DFT results

[PBE0] Li2In2SiSe6 (Cc): theoretical band gap = 3.2 eV [experimental value: band gap 2.54 eV (powder)]
[HSE06+D3] BaTi5O11 (P21/c): theoretical band gap = 4.3 eV
[r2SCANh] Rb2Zn3(SeO3)4 (P21/c): theoretical band gap = 5.4 eV
[optB88-vdW] defect chalcopyrite ZnIn2Te4: theoretical band gap = 0.7 eV [experimental value: band gap 1.4 eV (roughly, a direct gap, at an unstated temperature, by optical absorption)]
[optB88-vdW] KInS2 (C2/c): theoretical band gap = 2.0 eV
[HSEsol] perovskite RbMnF3 (Pm-3m): theoretical band gap = 5.3 eV
[vdW-DF2] BaMn2Sb2 (I4/mmm): theoretical band gap = 0.4 eV [experimental value: band gap 0.41 eV (tetragonal ThCr2Si2-type, four-probe electrical resistivity)]
[r2SCAN+D4] Ba2HgS5 (Pnma): theoretical band gap = 1.9 eV
[hybrid DFT (HSE06)] cristobalite-like BPO4, geometry optimized with r2SCAN: theoretical band gap = 9.5 eV
[LC-ωPBE] Rb2TeI6 (Fm-3m), on the r2SCAN+rVV10 structure: theoretical band gap = 5.3 eV [experimental value: Rb2TeI6 (P4/mnc): optical gap 1.46 eV (300 K, diffuse reflectance)]
[r2SCAN with its own U and V] EuVO4 (I41/amd), geometry optimized with r2SCAN: theoretical band gap = 0.5 eV
[r2SCAN0] Ta2NiS5 (Cmcm): theoretical band gap = 1.4 eV [experimental value: band gap 0.27 eV (orthorhombic layered Cmcm, single crystal, infrared spectroscopy)]